When Ru3Co5Ni2 (Cm) is calculated with MACE-MPA-0 (machine-learned potential), the average volume per atom is 12 A^3/atom.
When orthorhombic Ir4V2Ti2ScY (C222) is calculated with MACE-MPA-0 (machine-learned potential) (remark: doubtful: it relaxed to a cell whose proportions differ from the given one's by over 8%), the average volume per atom is 18 A^3/atom.
We ran PBEsol on orthorhombic La2Mg (Cmcm) and found that its average volume per atom is 32 A^3/atom.
We ran PET-OMAD-S (machine-learned potential) on orthorhombic IrNb8 (Fmmm) and found that its average volume per atom is 17 A^3/atom.
We ran LDA on Li5Sc3 (Cmmm) and found that its average volume per atom is 19 A^3/atom.
When orthorhombic CuPtFe (Imm2) is calculated with PBEsol, the average volume per atom is 13 A^3/atom.
When orthorhombic AlPt2Sc3 (Immm) is calculated with PBEsol, the average volume per atom is 18 A^3/atom.
We ran PET-OMat-S (machine-learned potential) on tetragonal PdRh4Ta5 (P4/mmm) and found that its average volume per atom is 16 A^3/atom.
We ran SG4 on tetragonal Ga4As2PBi (P-42m) and found that its average volume per atom is 24 A^3/atom.
We ran EAM (force field) on FeCo4Al5 (P4/mmm) and found that its average volume per atom is 13 A^3/atom.
We ran MACE-MPA-0 (machine-learned potential) on tetragonal Mg10La3BaSi6 (I4mm) and found that its average volume per atom is 24 A^3/atom.
We ran PET-OMat-S (machine-learned potential) on monoclinic Ag2Y2TeS3 (Cm) and found that its average volume per atom is 24 A^3/atom.
When triclinic Sn2SiGeS4Se4 (P-1) is calculated with HSE06+D3, the average volume per atom is 23 A^3/atom.
Experiment gives SmKF4 (Pnma) a volume of 15.10 Å³/atom (diffraction). We ran PBEsol on orthorhombic SmKF4 (Pnma) and found that its average volume per atom is 14 A^3/atom.
When Nb2Ta2VAl (C2/m) is calculated with r2SCAN, the average volume per atom is 17 A^3/atom.
When monoclinic Hg7MgS2Te6 (Pm) is calculated with PET-OMat-S (machine-learned potential), the average volume per atom is 35 A^3/atom.
When MgLaNi2As2 (P-3m1) is calculated with r2SCAN, the average volume per atom is 17 A^3/atom.
In the lab, CsF (Fm-3m) shows a volume of 27.11 Å³/atom (diffraction). When rock-salt cesium fluoride (Fm-3m) is calculated with LDA, the average volume per atom is 25 A^3/atom.
We ran r2SCAN on cubic Co6BSn2 (Fm-3m) and found that its average volume per atom is 12 A^3/atom.
When monoclinic AlBa2 (C2/m) is calculated with PET-MAD-S 1.6 (machine-learned potential), the average volume per atom is 48 A^3/atom.
When Cs2RbKCd4Sb2As2 (P1) is calculated with PBEsol, the average volume per atom is 32 A^3/atom.
We ran r2SCAN on tetragonal Zn2LaMg2 (I4/mmm) and found that its average volume per atom is 23 A^3/atom.
We ran PET-MAD-S 1.6 (machine-learned potential) on tetragonal ZnAgAuPt (P4mm) and found that its average volume per atom is 16 A^3/atom.
When SrCaCo4N4 (I422) is calculated with r2SCAN, the average volume per atom is 14 A^3/atom.